At the HSE06 level, neutral copper in an interstitial position (Cu(i)) in Cs3PdH5 (space group P4/mbm) (36-atom cell) shows a calculated widest gap near the Fermi level of 2.329 eV, a calculated gap between filled and empty levels of 0.431 eV, a net spin moment of the cell of 1 μB and a largest spin moment on one atom of 0.174 μB. According to PBEsol, Zn3SeTe2 (space group P6_3mc) (remark: doubtful) has a mean electronic relative permittivity of 8.607 and a long-wavelength refractive index (mean over directions) of 2.934. According to LDA, a substitutional tin impurity at the silicon site (Sn(Si)) (site 1 of 3) in CaSiO3-walstromite (1 in 6) (remark: doubtful: it includes the strain energy of another functional's geometry) has a substitution energy of 5.30 eV. According to PBEsol, Pd3Al (space group P4/mbm) has a reflectance at 589 nm of 62.56 %, a refractive index at 589 nm of 3.274 and an extinction coefficient at 193 nm of 1.483. At the PBEsol level, a substitutional selenium impurity at the tellurium site (Se(Te)) (next to 4 Cd) in ordered Cd0.75Hg0.25Te (space group Amm2) (1 in 16) shows a calculated gap between filled and empty levels of 0.180 eV. When CuAlTe2 (I-42d) is measured, the band gap is 2.06 eV. According to HSE06, CuAlTe2 (space group P3m1) has a calculated band gap of 0.20 eV. At the r²SCAN level, the (100) surface of Ta2Ru5As (space group Pbam) (8.1 Å film) shows a mean distance to the nearest neighbour of 2.555 Å, a distance between the film's outermost nuclei of 6.942 Å and a shortest distance between two atoms of 2.492 Å. At the GAM level, a (11-20) slab of TiTaZnC (space group R3m) (6.1 Å film) (remark: doubtful: it includes the strain energy of another functional's geometry) shows a surface energy of 2.53 J/m². At the WC level, a (10-10) slab of Nb2CoAl3 (space group P6_3/mmc) (8.9 Å film) shows a calculated band gap of 0.00 eV. According to AM05, SnGeSeTe (space group R3m) (remark: doubtful: the gap is so narrow that the bands may be inverted) has a hole mass (harmonic mean over directions) of 0.127 m_e. According to r²SCAN, the neutral gold vacancy (V(Au)) in CsRbAuP (space group Amm2) (32-atom cell) has a mean outward shift of the defect site's first shell of neighbours of 0.164 Å and a largest shift of a host atom of 0.219 Å. At the optB86b-vdW level, the (100) surface of Al3P2Sb (space group Imm2) (12.1 Å film) (remark: doubtful: it includes the strain energy of another functional's geometry) shows a surface energy of 0.88 J/m².